TiO2 (P3121), -0.5% uniaxial strain along [0001] by GFN1-xTB (tight binding) → volume 17 A^3/atom; vs experimental value: unstrained TiO2 (P42/mnm): volume = 10.39 Å³/atom (diffraction)
Ag$_5$CuSn$_2$ (Pmm2) by PET-OMAD-S (machine-learned potential) → heat of formation 0.0 eV/atom
AuAlSe2, sheet, +1.5% biaxial strain in its plane by PBE0@PBE (remark: doubtful) → ionization energy 6.2 eV
ordered Ge$_{0.5}$Si$_{0.5}$O$_2$ (C2) by GGA-PBEsol (remark: doubtful) → heat of formation -2.3 eV/atom
ordered In$_{0.5}$Al$_{0.5}$N (R3m) by PBE0@PBE → calculated direct gap E$_g$,dir 2.627 eV; vs experimental value: In0.5Al0.5N (alloy, wurtzite, P63mc): optical gap = 2.56 eV (film, sputtered on sapphire, degenerate n-type 10^20-10^21 cm-3, Burstein-Moss shifted)
FeSe$_4$Ta, two-dimensional crystal, +3.6% uniaxial strain along the shortest lattice vector by PET-MAD-S 1.6 (machine-learned potential) → strain-induced change in total energy 8.646 meV/atom, 2D uniaxial stress σ (positive in tension) 2.454 N/m
B1 lead sulfide by MACE-MPA-0 (machine-learned potential) (remark: doubtful: it includes the strain energy of another functional's geometry) → relative energy E$_{rel}$ (reference: Cmcm structure) -44.37 meV/atom
KNaH4N2 (Pm) by GGA-PBEsol (remark: doubtful) → hole effective mass (harmonic mean over directions) 1.134 m0
Pd2Pt2GeSi3 (Pm) by r²SCAN → calculated bandgap 0.0 eV
AsCe$_2$GaSb$_4$ (I4mm) by LDA → density of electronic states g(E) within roughly 0.2 eV on either side of the Fermi level 1.136 states/eV per atom
ordered W$_{0.25}$Mo$_{0.75}$SSe (P3m1), (0001)-plane biaxial strain: -1% by MACE-MPA-0+D3(BJ) (machine-learned potential) → strain-induced change in total energy 3.409 meV/atom, mean biaxial stress (tension positive) -2.957 GPa
ordered In$_{0.5}$Ga$_{0.5}$Se (I222) by GGA-PBE (remark: doubtful: the gap is so narrow that the bands may be crossed or inverted) → calculated direct gap E$_g$,dir 0.093 eV